ZnNi₁₅Ge₄ [No. 123] by r²SCAN -> E_form -0.2 eV atom⁻¹
GaIn₃Sc₄ [No. 123] by r²SCAN -> B0 74 GPa
Sc₃O₄Br [No. 59] by r²SCAN -> atomic volume 15 Å^3/atom
Na3ScF6 [R3] by r²SCAN -> magnetic moment 0.0 Bohr magnetons per atom
CuKSe [No. 194] by r2SCANh -> calculated energy gap 1.3 eV
Cr₈ZnMg₃F₄₈ [No. 2] by r2SCAN+U+rVV10 -> ρ 3.45 g cm⁻³, formation energy with respect to competing phases 0 meV atom⁻¹
wadsleyite (dimagnesium silicate) [No. 74] by r²SCAN -> B0 172 GPa [experimental value: bulk modulus 172 GPa (wadsleyite, 298 K)]
NaBa3In [Cmcm] by r2SCAN+rVV10 -> B0 14 GPa
MgZr5N6 [C2/m] by r²SCAN -> Wulff shape elongation 1, flatness of the crystal's equilibrium form 1.01, Wulff-averaged surface energy 1.54 J/m^2, formation energy at a particle size of 5 nm -1.674 eV atom⁻¹, Wulff crystal sphericity 0.81
stannite-type copper zinc tin sulphide, H at an interstitial site (Hᵢ) by r2SCAN, against HSE06's band edges -> defect formation energy of interstitial hydrogen in the +1 charge state for EF at the top of the valence band 0.97 eV
Ir₂MgGd₂ [No. 71] by r²SCAN -> ρ 11.33 g cm⁻³, formation energy with respect to competing phases -22 meV atom⁻¹, E_coh 5.54 eV atom⁻¹, total density of states (TDOS) at EF 0.50 per eV per atom
Sc₂GeP(010) [No. 63] by the study of adsorption in HSE06 (starting from r2SCAN's structures) -> hybrid-DFT (HSE06) adsorption energy for *O -1.35 eV, hybrid-DFT (HSE06) adsorption energy for *S -1.79 eV, HSE06 adsorption energy of O relative to that of S 0.437 eV
akimotoite (magnesium metasilicate) [No. 148] by HSE06 (on a learned potential's structures, which DFT didn't relax again where its forces were small, with any size correction from that potential's own relaxations, and in HSE06's lattice) -> HSE06 3D percolation barrier for interstitial H migration 0.95 eV
Hf₅ScN₄(401) [No. 12] by r²SCAN -> surface energy γ 2.1 J/m^2
AlGa₂Fe₆(112̄) [No. 12] by r²SCAN -> work function φ 4.6 eV
ZrHfC₂ [No. 123], single ruthenium impurity atom by r²SCAN -> Ru solution enthalpy 2.21 eV, dissolution energy of ruthenium at saturation 2.21 eV, volume change per Ru solute atom -6.8 Å³
Bi₂Cs₂O₅(011) [No. 1] by r²SCAN (remark: may be polar) -> surface energy γ 0.3 J/m^2
Nb₈LuGd₇O₃₂ [No. 5] by r²SCAN (remark: the magnetic order is undecided) -> magnetic moment 0.1 Bohr magnetons per atom
Ag2In2TeSe3 [C2] by r²SCAN -> atomic volume 29 Å^3/atom
CdCu₂GeTe₂Se₂(100) [No. 5] by HSE06, as a correction to r2SCAN+rVV10 -> ionisation energy (IE) of the most stable crystal face calculated with HSE06 5.05 eV, EA (HSE06) 4.09 eV
Zr₂HfSb(110) [No. 82] by RPA, on RPBE's structures -> E_ads^RPA(CO) -2.41 eV
A15 NiV₃ by r2SCAN+rVV10 -> magnetic moment 0.0 Bohr magnetons per atom
SnIn₂Te [No. 122], start: HSE06 by G0W0@HSE06 -> lowest direct HSE06+G0W0 bandgap 0.23 eV, Eg^dir − Eg (HSE06+G0W0) 0.00 eV
Ruddlesden-Popper barium orthoplumbate(110) [No. 139] by r2SCAN+rVV10 -> surface energy γ 0.9 J/m^2
Hf₂CAs(202̄1) [No. 194] by GGA-PBEsol -> surface energy γ 1.9 J/m^2
TaY₄N₅ [No. 79] by r2SCAN+rVV10 -> E_form -1.9 eV atom⁻¹
vacancy-ordered double perovskite rubidium hexachlorozirconate by r2SCAN+rVV10 -> atomic volume 28 Å^3/atom [experimental value: volume 29.29 Å³/atom (diffraction)]
AgNa₂P(100) [No. 63] by r2SCAN+rVV10 -> ionization potential (IP) 2.7 eV
Bi₈K₂Se₁₃(001) [No. 12] by r²SCAN (remark: may be polar) -> surface energy γ 0.3 J/m^2
tricalcium tungstate [No. 146] by r2SCAN+rVV10 -> E_form -3.1 eV atom⁻¹ [experimental value: Ca3WO6 (P21/c): formation enthalpy -2933 kJ/mol (298 K)]
SnSe3 [P21/m] by r2SCAN+rVV10 -> modulus of rigidity 15 GPa, Young's modulus (Y) 37 GPa
NiHfAs [No. 62] by r²SCAN -> atomic volume 15 Å^3/atom